- BaCe3O4Cl4 (P4mm): DFT (PBE) largest atom-resolved magnetic moment 0.67 Bohr magnetons, μ_0M_s 0.00 T, modulus of the electron spin polarization P(E$_F$) 0.0 %, FM stabilisation energy against the most favourable competing order -12 meV per magnetic atom
- hexagonal Gd$_2$Ru$_3$Os (P6$_3$/mmc): r2SCAN meta-GGA largest atom-resolved magnetic moment 7.17 Bohr magnetons, μ_0M_s 1.34 T, modulus of the electron spin polarization P(E$_F$) 7 %
- monoclinic AgFeCl$_6$ (P2/m): r2SCAN+U largest atom-resolved magnetic moment 4.05 Bohr magnetons, μ_0M_s 0.00 T, FM stabilisation energy against the most favourable competing order -6 meV per magnetic atom
- NiAs-type VTe (P63/mmc): r2SCAN meta-GGA largest atom-resolved magnetic moment 2.54 Bohr magnetons, μ_0M_s 0.00 T, FM stabilisation energy against the most favourable competing order -151 meV per magnetic atom
- orthorhombic perovskite NaMnF$_3$: r2SCAN+U largest atom-resolved magnetic moment 4.25 Bohr magnetons, μ_0M_s 0.00 T, FM stabilisation energy against the most favourable competing order -22.4 meV per magnetic atom
- cubic MnO$_2$ (Pa$\bar{3}$): r2SCAN meta-GGA largest atom-resolved magnetic moment 2.47 Bohr magnetons, μ_0M_s 0.00 T, FM stabilisation energy against the most favourable competing order -74 meV per magnetic atom; vs measured: MnO2 (P42/mnm): ordered moment 2.34 μB (for Mn)
- FeSi-type CrSi: DFT (PBE) largest atom-resolved magnetic moment 0.28 Bohr magnetons, μ_0M_s 0.15 T, modulus of the electron spin polarization P(E$_F$) 5 %, FM stabilisation energy against the most favourable competing order 0.0 meV per magnetic atom
- rhombohedral Cr$_2$V$_3$Se$_6$ (R3): r2SCAN meta-GGA largest atom-resolved magnetic moment 2.85 Bohr magnetons, μ_0M_s 0.17 T, FM stabilisation energy against the most favourable competing order -90 meV per magnetic atom
- GdNb3Mo2H4 (P4/mmm): r2SCAN meta-GGA largest atom-resolved magnetic moment 6.87 Bohr magnetons, μ_0M_s 0.67 T, modulus of the electron spin polarization P(E$_F$) 5 %, FM stabilisation energy against the most favourable competing order 0.0 meV per magnetic atom
- orthorhombic MnRhP (Pnma): r2SCAN meta-GGA largest atom-resolved magnetic moment 3.56 Bohr magnetons, μ_0M_s 0.97 T, modulus of the electron spin polarization P(E$_F$) 20 %; vs measured: MnRhP (P-62m): saturation moment per atom 1 μB (4.2 K, magnetization)
- Ca3CoFe4O12 (I41/acd): r2SCAN+U largest atom-resolved magnetic moment 3.70 Bohr magnetons, μ_0M_s 0.15 T, FM stabilisation energy against the most favourable competing order -157.1 meV per magnetic atom
- orthorhombic ScTiO$_3$ (Pnma): r2SCAN meta-GGA largest atom-resolved magnetic moment 0.60 Bohr magnetons, μ_0M_s 0.22 T, FM stabilisation energy against the most favourable competing order 9 meV per magnetic atom
- tetragonal Mg$_4$Co$_2$PtO$_8$ (I4/mmm): r2SCAN+U largest atom-resolved magnetic moment 2.58 Bohr magnetons, μ_0M_s 0.00 T, FM stabilisation energy against the most favourable competing order -82.1 meV per magnetic atom
- hexagonal LuCo$_5$ (P6/mmm): r2SCAN meta-GGA largest atom-resolved magnetic moment 1.86 Bohr magnetons, μ_0M_s 1.17 T, modulus of the electron spin polarization P(E$_F$) 77 %, FM stabilisation energy against the most favourable competing order 84 meV per magnetic atom
- rhombohedral K$_4$FeTe$_3$O$_{12}$ (R3m): r2SCAN meta-GGA largest atom-resolved magnetic moment 3.94 Bohr magnetons, μ_0M_s 0.00 T, FM stabilisation energy against the most favourable competing order -33 meV per magnetic atom
- LiVF3 (R3c): r2SCAN meta-GGA largest atom-resolved magnetic moment 2.27 Bohr magnetons, μ_0M_s 0.65 T, FM stabilisation energy against the most favourable competing order 1 meV per magnetic atom
- orthorhombic VO (Cmcm): r2SCAN+U largest atom-resolved magnetic moment 2.15 Bohr magnetons, μ_0M_s 0.00 T, FM stabilisation energy against the most favourable competing order -423.3 meV per magnetic atom
- orthorhombic EuMgPb (Pnma): r2SCAN meta-GGA largest atom-resolved magnetic moment 6.92 Bohr magnetons, μ_0M_s 0.94 T, modulus of the electron spin polarization P(E$_F$) 86 %, FM stabilisation energy against the most favourable competing order 9 meV per magnetic atom
- FePO4 (Cmcm): r2SCAN+rVV10 largest atom-resolved magnetic moment 3.89 Bohr magnetons, μ_0M_s 0.00 T, FM stabilisation energy against the most favourable competing order -37 meV per magnetic atom; vs measured: FePO4 (Pnma): ordered moment 4.15 μB (for Fe, at 2 K, by neutron diffraction, on a powder)
- tetragonal EuGa$_2$Te$_4$ (I422): DFT (PBE) largest atom-resolved magnetic moment 6.88 Bohr magnetons, μ_0M_s 0.00 T, modulus of the electron spin polarization P(E$_F$) 0.0 %, FM stabilisation energy against the most favourable competing order -1 meV per magnetic atom
- hexagonal CrRuAs (P$\bar{6}$2m): r2SCAN meta-GGA largest atom-resolved magnetic moment 3.26 Bohr magnetons, μ_0M_s 0.00 T, modulus of the electron spin polarization P(E$_F$) 0.0 %, FM stabilisation energy against the most favourable competing order -73 meV per magnetic atom
- rhombohedral U$_2$TaC$_3$ (R$\bar{3}$m): r2SCAN meta-GGA largest atom-resolved magnetic moment 1.21 Bohr magnetons, μ_0M_s 0.00 T, modulus of the electron spin polarization P(E$_F$) 0.0 %, FM stabilisation energy against the most favourable competing order -11.3 meV per magnetic atom
- BaBeNpN3 (Cmcm): r2SCAN meta-GGA largest atom-resolved magnetic moment 1.92 Bohr magnetons, μ_0M_s 0.26 T
- cubic Gd$_3$ZrAs$_4$ (Pm$\bar{3}$m): r2SCAN meta-GGA largest atom-resolved magnetic moment 7.02 Bohr magnetons, μ_0M_s 0.00 T, modulus of the electron spin polarization P(E$_F$) 0.0 %, FM stabilisation energy against the most favourable competing order -9 meV per magnetic atom